Computed values

Mg3TcN4 (P-1) / r2SCAN meta-GGA / net magnetization 0.00 μB/atom
tetragonal PbTiO3 (P4mm) / r2SCAN+U / E_f -2.55 eV per atom [experimental value: formation enthalpy = -1194 kJ/mol (298 K, Kubaschewski's thermochemical tables)]
Ba3Sc2F12 (P4/mbm) / r2SCAN meta-GGA / net magnetization 0.00 μB/atom
K2Pb2Ti2O7 (P-3) / r2SCAN meta-GGA / elastic shear modulus 19 GPa / tensile modulus 49 GPa